compound, space group, system, theory, calculated lowest direct bandgap [eV], experiment
marcasite-type iron diphosphide, -, -, GW (G0W0 from PBEsol), 0.902, -
SnSiC2, P-4m2, -, DFT (LDA), 2.088, -
Li2TaNbO6, R3, -1.2% equibiaxial strain in (0001), PBE0@PBE, 6.765, -
rutile germania, P4_2/mnm, -, RPBE, 0.481, band gap 4.68 eV (rutile)
aluminum nitride, Fm-3m, -2% equibiaxial strain in (001), DFT-PBE, 5.558, "AlN (F-43m): smallest direct gap 5.93 eV (film, spectroscopic ellipsometry)"
Cu2GaAlO4, P-3m1, uniaxially strained by +1% along [0001], DFT-PBE, 2.118, -
CuPt-ordered InGaP2, R3m, "(10-10) plane strained biaxially by -3.6%, remaining dimensions unchanged", HSE06@PBE, 1.456, "unstrained Ga0.5In0.5P (CuPt-ordered, R3m): band gap 1.85 eV (298 K, ordered alloy, smallest gap observed)"
tantala, Pbam, -, DFT-PBEsol, 2.938, "Ta2O5 (Amm2): band gap 4.0 eV (powder, diffuse reflectance)"